Simulation summary

With HSEsol, we obtain for copper antimony disulphide (CuSbS2) (Pnma, orthorhombic) a computed least direct gap of 1.71 eV, a computed band gap with spin-orbit coupling of 1.61 eV, a density of 5.14 g/cm³ and an energy above competing phases of -34 meV/atom. As measured, it has a smallest direct gap of 1.41 eV (orthorhombic chalcostibite, powder, UV-VIS-NIR diffuse reflectance), a band gap of 1.5 eV (approximate) and a density of 4.959 g/cm³ (chalcostibite, natural mineral, specific gravity).

Calculations on spinel silver orthomolybdate with DFT-HSE06 yield a computed least direct gap of 3.59 eV. As measured, it has an optical gap of 3.38 eV (the highest of five samples, the lowest being 3.30 eV, at an unstated temperature, by diffuse reflectance, on a powder).

With DFT-PBE, we obtain for NaCuMnSe2 (P21/m, monoclinic) a computed least direct gap of 0.64 eV.

With DFT-PBE, we obtain for Rb2LiGdBr6 (Fm-3m, cubic) a computed least direct gap of 2.10 eV.

Calculations on TiP2Se3S3 (R3, rhombohedral) with DFT-HSE06 yield a computed least direct gap of 2.13 eV.

With r²SCANh, we obtain for strontium pyrotantalate (Sr2Ta2O7) (Cmcm, orthorhombic) a computed least direct gap of 4.32 eV, a computed band gap with spin-orbit coupling of 4.28 eV, a density of 7.03 g/cm³ and an energy above competing phases of -12 meV/atom. Experiment gives it a band gap of 4.6 eV (powder) and a band gap of 4.6 eV.

Calculations on MnVOF4 (Cc) with DFT-PBE yield a computed least direct gap of 0.76 eV.

Calculations on Rb2Pt3Se4 (Fmmm) with HSEsol yield a computed least direct gap of 2.10 eV.

Calculations on Rb2PbThF8 (Pm, monoclinic) with DFT-HSE06 yield a computed least direct gap of 6.84 eV.

Calculations on Ca3NiMnO6 (R-3c, rhombohedral) with DFT-r2SCAN yield a computed least direct gap of 2.39 eV.

With DFT-HSE06, we obtain for LiCu3ZrS4 (P-43m, cubic) a computed least direct gap of 3.24 eV.

With DFT-HSE06, we obtain for Cs3BP2 (R-3m, rhombohedral) a computed least direct gap of 2.54 eV.

With r²SCAN+rVV10, we obtain for NaOH·2H2O (Cm, monoclinic) a computed least direct gap of 4.80 eV.

Calculations on Sc2TiO5 (Cmcm) with DFT-HSE06 yield a computed least direct gap of 5.01 eV.

Calculations on LiSrVS4 (I-4, tetragonal) with DFT-PBE yield a computed least direct gap of 0.74 eV.

With DFT-HSE06, we obtain for calcium dihydroxide (Ca(OH)2) (C2/c, monoclinic) a computed least direct gap of 6.20 eV, a density of 2.50 g/cm³ and an energy above competing phases of 36 meV/atom. Measurements on Ca(OH)2 (portlandite, P-3m1) find a density of 2.3 g/cm³.

Calculations on MnThTe3 (Cmcm, orthorhombic) with r²SCAN+rVV10 yield a computed least direct gap of 0.76 eV.

With r²SCAN+D4, we obtain for SiI2F2 (P21/m) a computed least direct gap of 4.22 eV.

With r²SCAN+U, we obtain for Li3FeMoO5 (P21, monoclinic) a computed least direct gap of 1.55 eV.

With r²SCAN+U, we obtain for Fe3TiO6 (P1, triclinic) a computed least direct gap of 0.97 eV.

With DFT-HSE06, we obtain for Ag2HgO2 (Ibam, orthorhombic) a computed least direct gap of 1.37 eV and a density of 6.97 g/cm³.

Calculations on HgCdAsBr (P2/m) with DFT-HSE06 yield a computed least direct gap of 1.86 eV.

Calculations on Th2N2Se (P-3m1, trigonal) with DFT-PBE yield a computed least direct gap of 1.53 eV.

With r²SCAN+U, we obtain for CaFeO2 (I41/amd, tetragonal) a computed least direct gap of 1.75 eV.

Calculations on cubic cesium palladium(IV) bromide with DFT-HSE06 yield a computed least direct gap of 1.66 eV.

Calculations on BaZn(CO3)2 (P21/m) with r²SCANh yield a computed least direct gap of 5.63 eV, a density of 4.47 g/cm³ and an energy above competing phases of 42 meV/atom.

With DFT-r2SCAN, we obtain for Ca2YF7 (Immm, orthorhombic) a computed least direct gap of 7.06 eV.

Calculations on Cs2LiSbS4 (I-42m) with r²SCAN+rVV10 yield a computed least direct gap of 2.70 eV.

Calculations on LiBeSb (P63mc, hexagonal) with DFT-HSE06 yield a computed least direct gap of 1.73 eV, a density of 4.58 g/cm³ and an energy above competing phases of 18 meV/atom.

Calculations on RbMgFeF6 (Imma) with r²SCAN+U yield a computed least direct gap of 3.80 eV.

With DFT-HSE06, we obtain for NaSrSb (P4/nmm, tetragonal) a computed least direct gap of 1.56 eV.

Calculations on RbNbO3 (I4/m) with DFT-r2SCAN yield a computed least direct gap of 4.34 eV.